Simulation summary

Cu3Ag (space group Pmmn) by r²SCAN -> V/N 13.0 Å³ per atom
LaNiIrGe2 (space group P4/nmm) by r²SCAN -> V/N 17.7 Å³ per atom
RbCe2Br6 (space group C2/c) by r2SCAN+U -> V/N 40.7 Å³ per atom
V6InSi (space group Pm-3) by r²SCAN -> V/N 14.1 Å³ per atom
K2UTe3O12 (space group R-3m) by r²SCAN -> V/N 16.3 Å³ per atom
Na2CaGdF8 (space group I-4m2) by r²SCAN -> V/N 13.3 Å³ per atom
Tl2CeTmSe4 (space group P2/m) by r2SCAN+rVV10 -> V/N 29.3 Å³ per atom
Ba2CuAu3Ge4 (space group P-4m2) by r²SCAN -> V/N 22.1 Å³ per atom
Pt2As (space group P63/mmc) by r²SCAN -> V/N 17.1 Å³ per atom
Mg14NbZn (space group P-6m2) by r²SCAN -> V/N 21.3 Å³ per atom
CoCu3Be4 (space group P4/mmm) by r²SCAN -> V/N 9.3 Å³ per atom
C32H22Cl2N2O4Pd (space group P-1) by r2SCAN+rVV10 -> V/N 10.3 Å³ per atom
alpha-boric oxide by r²SCAN -> V/N 9.2 Å³ per atom [measured: volume 9.05 Å³/atom (diffraction)]
La5Ru2Bi (space group I4/mcm) by r²SCAN -> V/N 30.3 Å³ per atom
Tl2NiSnO6 (space group C2) by r2SCAN+U -> V/N 12.2 Å³ per atom
Co2Al9 (space group P2_1/c) by r²SCAN -> V/N 14.7 Å³ per atom
Ra3PuSe7 (space group Imm2) by r2SCAN+rVV10 -> V/N 32.4 Å³ per atom
Ag2V2O7 (space group Fdd2) by r²SCAN -> V/N 14.3 Å³ per atom
Sr6PdAg2 (space group P2_1/c) by r²SCAN -> V/N 39.2 Å³ per atom
La4Sb2N (space group I4/mmm) by r2SCAN+rVV10 -> V/N 29.3 Å³ per atom
Ca2Pd6SiP (space group Pmmn) by r²SCAN -> V/N 18.7 Å³ per atom
Ni9Ge2As (space group P4/mmm) by r²SCAN -> V/N 11.1 Å³ per atom
MnSn2SbTe5 (space group Cmc2_1) by r2SCAN+rVV10 -> V/N 31.1 Å³ per atom
TiNi6In (space group P-6m2) by r²SCAN -> V/N 12.0 Å³ per atom